Computed values

Task: estimate the DD-RSH-CAM with spin-orbit coupling result for ScSb3O6(PO4)2 (R-3m).
Answer: calculated band gap 7.0 eV

Task: estimate the an optimally tuned hybrid with spin-orbit coupling result for Li3BaCaPN4 (Cc).
Answer: calculated band gap 4.1 eV

Q: What does r²SCAN give for Ti4VC4N (I4/m)?
A: The calculated band gap is 0.0 eV.

Task: estimate the HSE06 result for SnTa2O6 (Pnma).
Answer: calculated band gap 2.9 eV

Q: What does HSE06 give for rutile germanium dioxide (P4_2/mnm)?
A: The calculated band gap is 3.7 eV.
When it is measured, the band gap is 4.6 eV (rutile, single crystal, spectroscopic ellipsometry).

Task: estimate the r2SCAN+U result for Hf2TiO6 (P2_1/c).
Answer: calculated band gap 3.5 eV

Task: estimate the HSEsol result for Mg13Cd7Zn14GeSe35 (P1).
Answer: calculated band gap 1.5 eV

Q: What does r2SCAN+rVV10 give for TlBO3 (Pnma)?
A: The calculated band gap is 0.2 eV.

Q: What does r²SCAN give for ScHf13As14 (P63)?
A: The calculated band gap is 0.0 eV.

Q: What does r2SCAN+rVV10 give for K5Pd7Sc5Te19 (Pm)?
A: The calculated band gap is 0.0 eV.

Task: estimate the HSE06 result for Nb2WO8 (P2_1/m).
Answer: calculated band gap 3.4 eV

Task: estimate the r²SCAN result for NaInS2 (R-3m).
Answer: calculated band gap 2.3 eV
Measurements on it find a band gap of 2.3 eV.

Task: estimate the HSE06 result for BiZr31O64 (Amm2).
Answer: calculated band gap 1.9 eV

Q: What does HSE06 give for GaAlAs2O8 (P-1)?
A: The calculated band gap is 3.6 eV.

Q: What does optB86b-vdW give for DyLuCu2O4 (R-3m) (remark: 4f levels left out)?
A: The calculated band gap is 2.5 eV.

Task: estimate the HSE06 result for AgBi2TaTe2O10 (P-1).
Answer: calculated band gap 3.7 eV

Q: What does HSE06 give for Be2GeSiAs4 (Pc)?
A: The calculated band gap is 1.1 eV.

Q: What does HSE06 give for ZnAlON (Pca2_1)?
A: The calculated band gap is 3.7 eV.

Q: What does HSE06 give for Tl2ReTc3O16 (P1)?
A: The calculated band gap is 1.8 eV.

Q: What does r²SCAN give for Nb2SnB2 (Pmmn)?
A: The calculated band gap is 0.0 eV.

Task: estimate the HSE06 result for sphalerite (zinc sulfide).
Answer: calculated band gap 3.3 eV
When it is measured, the band gap is 3.6 eV (sphalerite, at Γ).

Q: What does HSE06 give for BiCuO2 (P21/m)?
A: The calculated band gap is 1.8 eV.

Task: estimate the HSE06+D3 result for Mg2Ga2Se3S2 (P-3m1).
Answer: calculated band gap 1.8 eV

Q: What does HSE06 give for Y3Si6N11 (P4bm)?
A: The calculated band gap is 4.3 eV.